Calculated properties

cubic FeNiW6 [Pm-3] was studied in r2SCAN, where its net magnetic moment μ equals 0.4 Bohr magnetons per atom.
Cs2Li4Fe2O5 [P21/c] was studied in r2SCAN, where its net magnetic moment μ equals 0.0 Bohr magnetons per atom.
monoclinic CuMn7O12Pt2 [C2] was studied in PBE+U, where its net magnetic moment μ equals 0.3 Bohr magnetons per atom.
Within LDA, cubic Cr2O6Rb [Fd-3m] is found to have a net magnetic moment μ of 0.1 Bohr magnetons per atom.
Within PBE, hexagonal FeLa2O6Sc [P-6m2] (remark: not the ground state) is found to have a net magnetic moment μ of 0.4 Bohr magnetons per atom.
Within LDA, CsCl-type AlFe (+2% axial strain along [001] at fixed cross-section) is found to have a net magnetic moment μ of 0.3 Bohr magnetons per atom.
Within PBE, FeCoB [Ima2] (+1.5% biaxial strain in the (001) plane) is found to have a net magnetic moment μ of 1.0 Bohr magnetons per atom.
Within LDA, orthorhombic CrGe2Se3 [Immm] is found to have a net magnetic moment μ of 0.7 Bohr magnetons per atom.
Within HSE03, hexagonal S4VZr [P-6m2] (-1% biaxial strain parallel to (0001)) is found to have a net magnetic moment μ of 0.2 Bohr magnetons per atom.
Hg4Cr2As3I3 [Pm] was studied in LDA, where its net magnetic moment μ equals 0.7 Bohr magnetons per atom.
Within PBEsol, Co3Pd [R-3m] (-2% biaxial strain in the (0001) plane) is found to have a net magnetic moment μ of 1.3 Bohr magnetons per atom.
FeGeO3 [C2/c] (+3% biaxial strain in the (001) plane) was studied in r2SCAN, where its net magnetic moment μ equals 0.8 Bohr magnetons per atom.
Within PBE, orthorhombic Co11Mo2NiTa2 [Amm2] (-1.5% biaxial strain parallel to (001)) is found to have a net magnetic moment μ of 0.1 Bohr magnetons per atom.
Within vdW-DF2, tetragonal Co3FeMnNi3 [P-4m2] is found to have a net magnetic moment μ of 1.6 Bohr magnetons per atom.
tetragonal Ag2Cu5Mn3 [P4/mmm] (lattice fixed to that of Mn3Ag2Zn5) was studied in PBEsol, where its net magnetic moment μ equals 1.1 Bohr magnetons per atom.
tetragonal BiMn2O6Sr [I4mm] (-3.6% [100] uniaxial strain) was studied in r2SCAN+rVV10, where its net magnetic moment μ equals 0.7 Bohr magnetons per atom.
tetragonal Co9EuP4 [I4/mcm] was studied in PBE+U, where its net magnetic moment μ equals 0.0 Bohr magnetons per atom.
orthorhombic CoW5 [Cmmm] (P = 2.5 GPa) was studied in r2SCAN+rVV10, where its net magnetic moment μ equals 0.4 Bohr magnetons per atom.
cubic Be4MnZn [F-43m] was studied in PBE, where its net magnetic moment μ equals 0.5 Bohr magnetons per atom.
tetragonal O7RuSr3Zr [I4mm] was studied in r2SCAN, where its net magnetic moment μ equals 0.2 Bohr magnetons per atom.
Within AM05, orthorhombic HfO4V [Cmmm] is found to have a net magnetic moment μ of 0.2 Bohr magnetons per atom.
Sm3InN [Pm-3m] (+0.75% uniaxial strain along [001]) was studied in PBE, where its net magnetic moment μ equals 3.4 Bohr magnetons per atom.
Within PBEsol, Mn2ZnTe3 [P-3m1] (-1.5% uniaxial strain along [0001], other dimensions held) is found to have a net magnetic moment μ of 1.3 Bohr magnetons per atom.
Within PBE, trigonal Fe4O9Ta2 [P-3c1] (+1.5% biaxial strain parallel to (0001)) is found to have a net magnetic moment μ of 1.1 Bohr magnetons per atom.
Within SCAN, tetragonal CoFe2Ni [I-4m2] is found to have a net magnetic moment μ of 2.0 Bohr magnetons per atom.
Within PBE, tetragonal Co2GdGeSi [I4mm] is found to have a net magnetic moment μ of 1.4 Bohr magnetons per atom.
Within PBEsol, tetragonal Be12V [I4/mmm] (+0.5% biaxial strain parallel to (001)) is found to have a net magnetic moment μ of 0.0 Bohr magnetons per atom.
Experimentally, unstrained ZnCr2Se4 (spinel, Fd-3m) has a saturation moment per atom of 0.8571 μB (2 K, magnetisation). ZnCr2Se4 [Fd-3m] (-2.4% uniaxial strain along [111]) was studied in PBE, where its net magnetic moment μ equals 0.9 Bohr magnetons per atom.
Within HSE06, orthorhombic Gd2OSe2 [Pnma] is found to have a net magnetic moment μ of 2.8 Bohr magnetons per atom.
trigonal CoFe3NiPt [P3m1] (-2.25% biaxial strain parallel to (0001)) was studied in PBEsol, where its net magnetic moment μ equals 1.5 Bohr magnetons per atom.
In the lab, MnSb (NiAs type, P63/mmc) shows a saturation moment per atom of 1.76 μB. NiAs-type MnSb [P63/mmc] (spins alternating (0001) planes) was studied in PBEsol, where its net magnetic moment μ equals 0.0 Bohr magnetons per atom.
monoclinic Co7Cu [C2/m] (+1% axial strain along [001] at fixed cross-section) was studied in PBEsol, where its net magnetic moment μ equals 1.4 Bohr magnetons per atom.